When Ti$_2$CdSi [Imma] is calculated with PBE+rVV10L (remark: doubtful: it includes the strain energy of another functional's geometry), the energy relative to the ordered Pmmm structure is 1.542 meV per atom.

When TiTa$_2$NbC$_4$ [P2/m] (+1.5% biaxial strain in the (001) plane) is calculated with r²SCAN+rVV10, the calculated electronic band gap is 0.00 eV.

We ran PBE on MgCdCu2O4 [Pm] and found that its density of states within about 0.2 eV of the Fermi energy is 0.520 states/eV per atom, its degree of spin polarisation around E$_F$ is -68.24 % and its maximum site-projected spin moment is 0.617 Bohr magnetons.

We ran PBEsol on Li$_4$NaF$_5$ [I4/mmm] and found that its elastic tensor component C$_{33}$ is 121.4 GPa and its elastic tensor component C$_{44}$ is 44.67 GPa.

We ran PBE on wurtzite ZnSe (-0.5% uniaxial strain along [0001]) and found that its atomic volume is 23.4 Å³ per atom. Experimentally, unstrained ZnSe (P63mc) has a volume of 22.39 Å³/atom (diffraction).

When α-quartz SiO$_2$ (+2% biaxial strain in the (0001) plane) is calculated with GW (G0W0@PBE), the calculated minimum vertical band gap is 8.971 eV. Measurements on unstrained SiO2 (P42/mnm) find an optical gap of 8.75 eV (single crystal, 290 K, optical absorption threshold).

When PbSiC$_2$ [P3m1] (-1.5% biaxial strain in the (10-10) plane, other dimensions held) is calculated with PET-OMat-S (machine-learned potential), the wavenumber of the lowest-lying optical phonon at the Brillouin zone centre (negative if imaginary) is 130.6 1/cm.

We ran r2SCAN on PtAgCuAl [Pmmm] and found that its a-axis lattice constant is 3.554 angstrom, its cell length b is 3.899 angstrom, its cell length c is 4.158 angstrom, its D$_{calc}$ is 11.34 g/cm3, its mean nearest-neighbour distance is 2.638 angstrom and its distance from platinum to the closest atom in its first coordination shell is 2.638 angstrom.

We ran rSCAN on Sn$_2$Ge$_3$C$_7$ [P3m1] and found that its formation energy from the elements is 1.05 eV atom⁻¹.

When TiTaAl$_2$ [P3m1] is calculated with PBEsol, the density of states within about 0.4 eV of the Fermi energy is 0.839 states/eV per atom.

When ScGaN$_2$ [P3m1] is calculated with PBE, the atomic volume is 13.2 Å³ per atom.

When Ga$_5$As$_4$Sb [Imm2] (+1.5% biaxial strain in the (010) plane, other dimensions held) is calculated with CHGNet 0.3.0 (machine-learned potential), the ΔE vs. the undeformed cell is 2.841 meV per atom and the mean biaxial stress (tension positive) is 1.204 GPa.

We ran rev-vdW-DF2 on TaSn$_2$S$_3$Se$_3$ [P3m1] (at 0.5 GPa) and found that its atomic volume is 22.8 Å³ per atom.

We ran PW91 on a sheet of GeCrTe$_3$ and found that its maximum site-projected spin moment is 3.458 Bohr magnetons.

We ran PBEsol on VMn$_2$ [P-3m1] and found that its D$_{calc}$ is 7.894 g/cm3, its mean nearest-neighbour distance is 2.411 angstrom, its a-axis lattice constant is 2.507 angstrom, its cell length c is 6.216 angstrom and its average Mn-site bond length (12 nearest neighbors) is 2.497 angstrom.

We ran MACE-MPA-0 (machine-learned potential) on La$_2$PbSnSe$_6$ [I4/m] and found that its atomic volume is 29.4 Å³ per atom.

We ran PET-OMat-S (machine-learned potential) on Mg$_5$S$_3$Se$_2$ [R3m] and found that its elastic tensor component C$_{44}$ is 14.41 GPa.

We ran PBEsol on Sn$_3$Ge$_2$SiN$_8$ [Pm] (-2% biaxial strain in the (001) plane) and found that its ΔE vs. the undeformed cell is 8.250 meV per atom and its mean biaxial stress (tension positive) is -4.579 GPa.

When Cu$_3$In$_2$AlO$_6$ [P-3m1] (+1% biaxial strain in the (10-10) plane) is calculated with SevenNet-l3i5 (machine-learned potential), the atomic volume is 12.9 Å³ per atom.

When RbSbF6 [R-3] is calculated with revPBE+D3(BJ), the calculated minimum vertical band gap is 5.234 eV.

When 3R-CuInO$_2$ is calculated with PBEsol (remark: doubtful), the average electronic part of the relative permittivity is 5.521 and the orientationally averaged refractive index in the long-wavelength limit is 2.350.

When In$_4$PSb$_3$ [P3m1] is calculated with PBEsol, the calculated electronic band gap is 0.00 eV.

We ran SevenNet-0 (machine-learned potential) on Fe [Fm-3m] and found that its isotropic aggregate V$_P$ is 3.527 km/s, its transverse elastic wave velocity in the polycrystal is 2.491 km/s and its elastic Debye temperature θ$_D$ is 365.4 K. In experiments on Fe (Im-3m), the longitudinal speed of sound is 5.85 km/s (293 K, isotropic solid). In experiments on Fe (α, Im-3m), the transverse speed of sound is 3.24 km/s (298 K) and the Debye temperature is 470 K (bulk).

We ran PBEsol on PbSc$_2$ZrO$_6$ [R32] (at 4 GPa) and found that its hole effective mass m$_h$* harmonically averaged over directions is 2.564 mₑ.

When PtAl2 [I4/mcm] is calculated with PBE, the density of states within about 0.2 eV of the Fermi energy is 0.422 states/eV per atom.

When MnGeO$_3$ ilmenite (-1.2% uniaxial strain along [0001]) is calculated with revTPSS, the maximum site-projected spin moment is 4.389 Bohr magnetons. In the lab, unstrained MnGeO3 (R-3) shows an ordered moment of 4.6 μB (for Mn, 4.2 K, time-of-flight neutron powder diffraction).

We ran PBEsol on Pb$_2$ZrTiO$_6$ [Amm2] (+0.75% biaxial strain in the (001) plane) and found that its calculated minimum vertical band gap is 2.204 eV.

When HfSiO$_4$ [P-3m1] is calculated with CHGNet 0.3.0 (machine-learned potential), the atomic volume is 22.6 Å³ per atom. In experiments on HfSiO4 (I41/amd), the volume is 10.73 Å³/atom (diffraction).

We ran PET-OMat-S (machine-learned potential) on Ag$_3$Pt [Pm-3m] and found that its atomic volume is 17.0 Å³ per atom.

We ran rev-vdW-DF2 on GeSiC2 [Amm2] and found that its atomic volume is 14.6 Å³ per atom.

We ran PBE+D3(BJ) on CdZnSe$_2$ [R3m] and found that its atomic volume is 25.4 Å³ per atom.

We ran HSE06@PBE on a sheet of Ga$_2$SeS and found that its calculated electronic band gap is 3.17 eV.